First-principles data

With DFT (PBEsol), we obtain for tetragonal V2MoRu (P4/mmm) (remark: without LO-TO splitting) an ω_max(Γ) of 300 cm-1.

With optB88-vdW, we obtain for cubic Mn3Rh (Pm-3m) (+2.25% biaxial strain in the (001) plane) (remark: doubtful: the cells may be in different spin or electronic states, so their differences needn't come from the stated change; without LO-TO splitting) an ω_max(Γ) of 199 cm-1.

With HSE06 hybrid DFT, we obtain for Au3In2Sn (R32) (remark: without LO-TO splitting) an ω_max(Γ) of 149 cm-1.

Calculations on cubic ZrIrCoAl (F-43m) with SevenNet-l3i5 (machine-learned potential) (remark: without LO-TO splitting) yield an ω_max(Γ) of 194 cm-1.

With DFT (PBEsol), we obtain for SrLa3Al8 (P3m1) (remark: without LO-TO splitting) an ω_max(Γ) of 305 cm-1.

Calculations on chalcopyrite magnesium silicon phosphide (+3% uniaxial strain along [100]) with DFT (PBEsol) (remark: without LO-TO splitting) yield an ω_max(Γ) of 482 cm-1.

Calculations on orthorhombic TaRhIrAl (Pmmm) with r2SCAN meta-GGA (remark: without LO-TO splitting) yield an ω_max(Γ) of 317 cm-1.

Calculations on rhombohedral KNbO3 (R3m) (+0.8% biaxial strain in the (11-20) plane) with DFT (PBEsol) (remark: without LO-TO splitting) yield an ω_max(Γ) of 574 cm-1. Measurements on unstrained KNbO3 (R3m) find a highest zone-centre phonon of 600 cm⁻¹ (A1(TO) frequency).

With DFT (PBEsol), we obtain for RbLiZnS2 (C2/c) (remark: without LO-TO splitting) an ω_max(Γ) of 373 cm-1.

With r2SCAN+D3(BJ), we obtain for rhombohedral SnZnSe2 (R3m) (at 2 GPa) (remark: without LO-TO splitting) an ω_max(Γ) of 255 cm-1.

Calculations on KYSeTe (R3m) with DFT (PBEsol) (remark: without LO-TO splitting) yield an ω_max(Γ) of 197 cm-1.

Calculations on rhombohedral La2LuAlO6 (R-3) with DFT (PBEsol) (remark: without LO-TO splitting) yield an ω_max(Γ) of 696 cm-1.

Calculations on smithsonite (zinc carbonate) (at 1.5 GPa) with DFT (PBEsol) (remark: without LO-TO splitting) yield an ω_max(Γ) of 1409 cm-1. In the lab, ZnCO3 (R-3c) at ambient pressure shows a highest zone-centre phonon of 1408 cm⁻¹ (powder, Raman).

With DFT (PBEsol), we obtain for cubic ordered Cd0.25Hg0.75S (P-43m) (on the lattice of MgHg3S4) (remark: without LO-TO splitting) an ω_max(Γ) of 287 cm-1.

Calculations on orthorhombic Ta5Pt (Cmmm) with DFT (PBEsol) (remark: without LO-TO splitting) yield an ω_max(Γ) of 188 cm-1.

With HSE06 hybrid DFT, we obtain for tetragonal VPd2Pt (P4/mmm) (remark: without LO-TO splitting) an ω_max(Γ) of 215 cm-1.

Calculations on rhombohedral ordered In1.5Ga0.5Se3 (R3) (on the lattice of In3GaS6) with r2SCAN meta-GGA (remark: without LO-TO splitting) yield an ω_max(Γ) of 283 cm-1.

Calculations on In2Al2N3As (Pm) (-1% biaxial strain in the (001) plane) with PET-MAD-S 1.6 (machine-learned potential) (remark: without LO-TO splitting) yield an ω_max(Γ) of 659 cm-1.

Calculations on wolframite-type scandium tantalate (P2/c) (+1.5% biaxial strain in the (010) plane, other dimensions held) with HSE12s (remark: without LO-TO splitting) yield an ω_max(Γ) of 832 cm-1.

Calculations on rhombohedral Co2NiGe2 (R3m) (+0.8% uniaxial strain along [11-20]) with SevenNet-l3i5 (machine-learned potential) (remark: without LO-TO splitting) yield an ω_max(Γ) of 265 cm-1.

With MACE-MPA-0 (machine-learned potential), we obtain for tetragonal Ti2CuGe (P4/mmm) (remark: without LO-TO splitting) an ω_max(Γ) of 260 cm-1.

Calculations on monoclinic Sc2C3N6 (C2/m) with r2SCAN meta-GGA (remark: without LO-TO splitting) yield an ω_max(Γ) of 2105 cm-1.

Calculations on MgCd2ZnSe4 (R3m) with r2SCAN meta-GGA (remark: without LO-TO splitting) yield an ω_max(Γ) of 305 cm-1.

With DFT (PBEsol), we obtain for tetragonal SrMgAsBr (P4/nmm) (on the lattice of BaMgAsBr) (remark: without LO-TO splitting) an ω_max(Γ) of 256 cm-1.